[r2SCAN] Pd3In (No. 221), Au-for-In substitution, 1-in-8 replacement: electronic DOS in a window of about ±0.4 eV centered on the Fermi energy = 0.763 states/eV per atom
[MACE-MPA-0 (machine-learned potential)] TaW2B6 (No. 166): volume per atom = 8.9 Å^3/atom
[AM05] TiRhPtPd (P-1): electronic DOS in a window of about ±0.4 eV centered on the Fermi energy = 0.642 states/eV per atom
[r2SCAN] Ni6In2C (P4/mmm): unit-cell parameter a = 3.814 Å, c = 7.374 Å
[BEEF-vdW] Ni3PdB2 (No. 6): electronic DOS in a window of about ±0.4 eV centered on the Fermi energy = 0.509 states/eV per atom
[r²SCAN+D3(BJ)] AuAg8In3 (No. 156), neutral Au-on-Ag antisite (site 7 of 8), 48-atom host supercell, chemical potentials taken from the elemental phases: formation enthalpy = -0.21 eV
[HSE06] HfTiMnRh, (110) film, about 9 Å thick, with Re for the outermost Mn: computed VBM–CBM gap = 0.00 eV
[LDA] orthorhombic Ag3Sn(100) surface, 7.2-Å-thick slab (remark: doubtful): electronic DOS in a window of about ±0.2 eV centered on the Fermi energy = 0.311 states/eV per atom
[optB88-vdW] Ir3InB (No. 221), neutral In vacancy defect, 40-atom host supercell, chemical potentials taken from the elemental phases (remark: doubtful: it includes the strain energy of another functional's geometry): formation enthalpy = 2.40 eV
[HSE06] Cu2Al2STe3 (C2), P substituting for S, 1 in 4: computed maximum bandgap in the neighbourhood of the Fermi energy = 1.841 eV, computed E_gap (HOMO-LUMO) = 0.000 eV
[r2SCAN] Fe4Rh5Zn(110) surface (No. 123), 6.3-Å-thick slab: electronic DOS in a window of about ±0.2 eV centered on the Fermi energy = 0.549 states/eV per atom, electron spin polarization in an energy window around EF = -52.67 %, highest spin magnetic moment among all atomic sites = 3.493 μB
[HSE06] BaInCrF6 (No. 156), neutral Cr vacancy defect, 54-atom supercell (remark: doubtful: the run may have ended in a false, metastable or unconverged electronic or spin state): computed maximum bandgap in the neighbourhood of the Fermi energy = 1.540 eV, computed E_gap (HOMO-LUMO) = 1.540 eV, total magnetization of the cell = 16 μB
[r2SCAN] WMo(010) surface (No. 67), 8.9-Å-thick slab: surface energy σ = 3.25 J/m²
[HSE06] Ga3PAs2(010) surface (No. 9), 5.9-Å-thick slab: computed Eg^dir = 1.157 eV
[vdW-DF-C09] AgCuAl(010) surface (No. 11), 8.8-Å-thick slab: workfunction = 4.56 eV
[HSE06] Ag3Cu2(110) surface (No. 139), 7.9-Å-thick slab: computed VBM–CBM gap = 0.00 eV
[PET-OMat-S (machine-learned potential)] BeZn3S4 (I-42m) (remark: without LO-TO splitting): ω_max(Γ) = 505 cm^-1
[LDA] Mg2ScZn (No. 216), neutral Zn vacancy defect, 32-atom supercell: electronic DOS in a window of about ±0.4 eV centered on the Fermi energy = 0.505 states/eV per atom
[r2SCAN] HfTi2Si3 (No. 5): mean bond length at the Ti site for 7-fold coordination = 2.664 Å, mean bond length at the Hf site for 7-fold coordination = 2.692 Å
[r2SCAN] IrNi4, slab model of the (100) surface, approximately 8 Å thick, {310} in cubic notation: computed VBM–CBM gap = 0.00 eV
[LDA] SrScCuTe3(010) surface (No. 11), 6.3-Å-thick slab: computed Eg^dir = 0.498 eV
[r2SCAN] RhNiAl2 (No. 123), Si-for-Al substitution (site 1 of 2), 1-in-12 replacement: unit-cell parameter a = 4.034 Å, c = 9.253 Å, mean dopant–neighbour distance over the 14 closest atoms = 2.682 Å, change in cell volume per atom = -0.561 %
[HSE06] Ti2WRu (P4/mmm) (remark: doubtful: it includes the strain energy of another functional's geometry): heat of formation = -0.42 eV per atom
[r2SCAN] Ti2NbIn (No. 225), Zn-for-In substitution, 1-in-8 replacement: electronic DOS in a window of about ±0.4 eV centered on the Fermi energy = 0.945 states/eV per atom
[PBEsol] ScAl2Si2 (No. 164): unit-cell parameter a = 4.118 Å, c = 6.167 Å
[PET-OMAD-S (machine-learned potential)] In2Ga3BAs6 (Pm): isotropic shear modulus μ (Hill approximation) = 34.05 GPa, Young's modulus E in the Hill approximation = 86.92 GPa, highest zone-center phonon frequency of the computed cell = 576.7 cm^-1, ν_VRH = 0.276, empirically predicted hardness HV = 5.142 GPa, polycrystalline longitudinal elastic wave velocity vl = 4.488 km s⁻¹
[PBEsol] Sr2ScRuO6 (C2/m) (remark: not the ground state; doubtful: the moment doesn't fit the electron count, so bands are partly filled on this k-mesh): electronic DOS in a window of about ±0.4 eV centered on the Fermi energy = 0.260 states/eV per atom, electron spin polarization in an energy window around EF = 33.77 %, highest spin magnetic moment among all atomic sites = 1.531 μB [experimental value: Sr2ScRuO6 (P21/c): ordered moment = 1.97 μB (for Ru, 3 K, neutron powder diffraction)]
[r²SCAN+SOC] Zr2TiC2 (C2/m), neutral Ti vacancy, 30-atom cell: electronic DOS in a window of about ±0.4 eV centered on the Fermi energy = 0.516 states/eV per atom
[r2SCAN] CoPtNiAl (R3m), (11-20) surface, 5.4 Å film: workfunction = 4.61 eV
[PBEsol] VMn2Zn(110) surface (No. 123), 4.1-Å-thick slab (remark: doubtful): mean nearest-neighbor separation = 2.379 Å, distance between the top and bottom atomic planes of the slab = 2.715 Å, smallest interatomic separation = 2.309 Å
[r2SCAN] KInP (C2/m), neutral In vacancy, 36-atom cell, from the pure elements: formation enthalpy = 2.74 eV
[r2SCAN] Cu2ZnSiS2Se2 (No. 5): incompressibility = 80 GPa